Computed values

compound & space group & case & measured & functional & remark & result \\
\hline
TlPtSbO6 & P312 & - & - & r2SCAN meta-GGA & - & E_form -1.09 eV/atom \\
MnFe8Ni3 & Pmmm & at 10 GPa & - & PBEsol+SOC & - & N(E) within ~0.4 eV of E_F 1.107 states/eV per atom; maximum local spin moment 2.960 μ_B; maximum on-site orbital magnetic moment (absolute value) 0.064 μ_B \\
CuZn2AlTe4 & Fmm2 & - & - & r2SCAN meta-GGA & - & atomic volume 28.0 Å3/atom \\
SnGa4S7 & Pc & - & - & r2SCAN meta-GGA & - & hole effective mass (harmonic mean over directions) 1.466 mₑ \\
SnPt2S4Se2 & P3m1 & - & - & PBEsol0 & - & threshold energy for strong absorption (10 per micrometer) 2.312 eV; 589 nm reflectivity 37.31 %; index of refraction at 589 nm 4.137; optical constant k at λ = 589 nm 0.090; index of refraction at 193 nm 2.333; optical constant k at λ = 193 nm 1.627 \\
Ga4AlAs5 & I-4 & +1% biaxial strain in the (001) plane & Al0.2Ga0.8As (alloy, F-43m): band gap = 1.7 eV (film, host layers of quantum well solar cell) & HSE06@PBE & - & calculated lowest direct bandgap 1.362 eV \\
Ba2TiNbO6 & P4/mmm & - & - & r2SCAN meta-GGA & - & E_form -3.33 eV/atom \\
C2P4O4Se3 & C2/c & - & - & optPBE-vdW & doubtful & effective mass of electrons 1.02 mₑ \\
Pt3AgCu4 & P2/m & - & - & EAM (force field) & without LO-TO splitting & maximum zone-center phonon frequency (no LO-TO splitting) 252 cm⁻¹ \\
ordered Mo0.25W0.75S2 & Imm2 & -1.5% [100] uniaxial strain & - & PET-OMat-S+D3(BJ) (machine-learned potential) & - & E_strain 2.747 meV atom⁻¹; longitudinal stress in uniaxial tension (+) or compression (−) -3.391 GPa \\
ordered ZnS0.25Se0.5Te0.25 & Pmm2 & - & - & PET-MAD-S 1.6 (machine-learned potential) & - & atomic volume 23.2 Å3/atom \\
C4H3N3 & Pc & +1.5% [001] uniaxial strain & - & HSE06+D3 & - & distance from H to its farthest first-shell neighbor 1.077 Å; average transverse strain -0.508 % \\
Ba2AuSe2Br & R-3m & - & - & GGA-PBEsol & - & lowest optical-branch frequency at the BZ center (negative for an imaginary mode) 36.03 cm⁻¹ \\
AlB2-type chromium diboride & - & - & - & MS-PBEl & - & magnetization M 0.65 Bohr magnetons per atom \\
BaNa2HfSe4 & I-42m & - & - & GGA-PBEsol & - & E_form -1.37 eV/atom \\
Nb4CrCuB4 & P4/m & - & - & PBEsol+DMFT & - & largest persistent d-electron local moment in the paramagnet 0.063 μ_B; largest equal-time local magnetic moment of any d shell 1.828 μ_B; quasiparticle mass renormalization 1.100 \\
ordered Cs1.5Rb0.5KBi & P3m1 & - & - & HSEsol & - & calculated lowest direct bandgap 0.450 eV \\
Ir2PtPd & P4/mmm & - & - & r2SCAN meta-GGA & - & calculated bandgap energy 0.00 eV \\
Pb3CdSSe3 & Imm2 & under uniaxial strain of +2% in the [100] direction, other dimensions fixed & - & HSE06 hybrid DFT & - & effective mass of electrons 0.18 mₑ \\
zirconium dichloride & Fmm2 & - & ZrCl2 (R3m): volume = 21.33 Å³/atom (diffraction) & r²SCAN+D3(BJ) & - & atomic volume 21.7 Å3/atom \\
PuF3 & P63/mmc & - & - & DFT-LDA & - & magnetization M 1.25 Bohr magnetons per atom \\
L12 Ni3In & - & [001]–[110] shear strain: +1.5% & - & r2SCAN meta-GGA & - & mean NN distance 2.602 Å; minimum first-shell distance around Ni 2.602 Å; distance from Ni to its farthest first-shell neighbor 2.629 Å \\
SrIrIn2 & Cmcm & - & - & OFR2 & - & N(E) within ~0.2 eV of E_F 0.492 states/eV per atom \\
NbCo3NiAg & R3m & under an applied pressure of 2 GPa & - & GGA-PBEsol & - & magnetization M 0.37 Bohr magnetons per atom \\